Compound  Space group  Case  observed  Method  Remark  Result
Ba2RuSnO6  P4/mmm  -  -  r²SCAN  doubtful  ΔE_f -2.2 eV atom⁻¹
HfNbO4  I-4m2  -  -  GGA-PBEsol  without LO-TO splitting  maximum zone-center phonon frequency (no LO-TO splitting) 606 1/cm
W4Si7Ge  Imm2  -  -  r²SCAN  -  DOS near E_F (about ±0.4 eV) 0.112 states/eV per atom; highest Γ-point phonon frequency of the simulation cell 442.0 1/cm; alloy formation enthalpy from the I4/mmm parent compounds WSi2 and WGe2 10.99 meV/atom
Sn7Se5Te2  R-3m  [11-20]–[0001] shear strain: +6.75%  -  HSE  -  calculated E_g 0.0 eV
CaMnSi2O6  R-3  [11-20] axis strained uniaxially by -3%  unstrained CaMnSi2O6 (C2/c): volume = 11.65 Å³/atom (diffraction)  HSE  -  mean atomic volume 13 Å^3/atom
MnFeCo2Ni6  Pm  -  -  r²SCAN+rVV10  -  ΔE_f 0.0 eV atom⁻¹
half-Heusler TaIrGe  -  -  -  PBEsol+SOC  -  effective mass of electrons 0.25 mₑ
TiRhAl5  P4/mmm  -  -  SCAN  -  ΔE_f -0.6 eV atom⁻¹
La2Ag4ZnIn3  Amm2  [100]–[010] shear strain: +2.25%  -  r²SCAN  -  energy difference ΔE with respect to the unstrained lattice 1.194 meV/atom; tangential stress 0.700 GPa
B4P2AsSb  Pmm2  external pressure of 5 GPa  -  r²SCAN  -  calculated lowest direct bandgap 0.918 eV
CaZrB4  P6/mmm  -  -  PET-OMat-S (machine-learned potential)  -  mean atomic volume 11 Å^3/atom
Cr3Si-type Mo3Si  -  -  volume = 14.64 Å³/atom (diffraction)  OFR2  -  mean atomic volume 14 Å^3/atom
Li2GeSe3  Imm2  +1% biaxial strain in the (001) plane  -  PET-MAD-S 1.6+D3(BJ) (machine-learned potential)  -  mean atomic volume 23 Å^3/atom
Hf4NiCu  P4/mmm  -  -  r²SCAN  without LO-TO splitting  maximum zone-center phonon frequency (no LO-TO splitting) 169 1/cm
CaCl2-type GeO2  Pnnm  external pressure of 4.5 GPa  GeO2 (P42/mnm) at ambient pressure: volume = 9.26 Å³/atom (diffraction)  MACE-MPA-0 (machine-learned potential)  -  mean atomic volume 10 Å^3/atom
Ca2SF2  P-3m1  -  -  AM05  -  lowest Γ-point phonon frequency excluding acoustic modes (imaginary reported as negative) 156.1 1/cm
TaVPt6  Cmmm  +0.8% biaxial strain in the (001) plane  -  PBEsol+SOC  -  DOS near E_F (about ±0.2 eV) 0.666 states/eV per atom; largest single-site spin moment (m_max) 0.769 Bohr magnetons; maximum absolute local orbital moment 0.019 Bohr magnetons
K2MgZnF6  Fm-3m  -  -  HSE06+BSE  -  E_b^exc of the direct-exciton ground state 2.146 eV; refractive index n at 589 nm with electron-hole interaction 1.496
L12 MnPt3  -  +1.6% biaxial strain parallel to (110)  unstrained MnPt3 (Pm-3m): ordered moment = 3.6 μB (for Mn, 77 K, neutron diffraction with magnetization)  GGA-PBEsol  -  DOS near E_F (about ±0.2 eV) 0.829 states/eV per atom; mean Fermi velocity ⟨v_F⟩ 3.986 10⁵ m/s; near-E_F spin polarization 27.96 %; largest single-site spin moment (m_max) 3.800 Bohr magnetons; energy difference ΔE with respect to the unstrained lattice 9.780 meV/atom; mean in-plane stress (negative in compression) 6.584 GPa
CrNi2Ag  P4/mmm  external pressure of 10 GPa  -  GGA-PBEsol  -  DOS near E_F (about ±0.2 eV) 0.826 states/eV per atom; mean Fermi velocity ⟨v_F⟩ 3.525 10⁵ m/s
CuCd  Pnma  same cell size and shape as PdCd  -  r²SCAN  -  lowest Γ-point phonon frequency excluding acoustic modes (imaginary reported as negative) 50.05 1/cm
Ca2PdAu  Fm-3m  -  -  PET-OMAD-S (machine-learned potential)  -  mean atomic volume 22 Å^3/atom
Ca3SSe2  P-3m1  -  -  MACE-MPA-0+D3(BJ) (machine-learned potential)  -  ΔE_f -2.2 eV atom⁻¹
Sc3Y2GaN6  P-6m2  -  -  rev-vdW-DF2  -  mean atomic volume 14 Å^3/atom
SrCu2F6  P-31m  -  -  PBEsol+DMFT  -  calculated E_g 6.5 eV
ScTiPt2  P4/mmm  -  -  r²SCAN+rVV10  -  mean atomic volume 17 Å^3/atom
Zn2TiO4  C2/m  -  Zn2TiO4 (Fd-3m): formation enthalpy = -2.4426 eV/atom (298 K)  GGA-PBEsol  -  ΔE_f -2.1 eV atom⁻¹
Cs2PdO2  Cmc21  -  -  GGA-PBEsol  without LO-TO splitting  maximum zone-center phonon frequency (no LO-TO splitting) 503 1/cm
dhcp Pd  -  [11-20] axis strained uniaxially by +0.8%  unstrained Pd (Fm-3m): volume = 14.75 Å³/atom (diffraction)  HSE12s  -  mean atomic volume 15 Å^3/atom
beta-Ti3Au  Pm-3n  -  volume = 16.54 Å³/atom (diffraction)  MACE-MPA-0 (machine-learned potential)  -  mean atomic volume 16 Å^3/atom
LuCuO2  R-3m  -  -  MACE-MPA-0 (machine-learned potential)  without LO-TO splitting  maximum zone-center phonon frequency (no LO-TO splitting) 624 1/cm
CdGaAsS  R3m  +2% (0001) biaxial strain, out-of-plane dimension fixed  -  GW (G₀W₀@HSE06)  -  calculated lowest direct bandgap 1.535 eV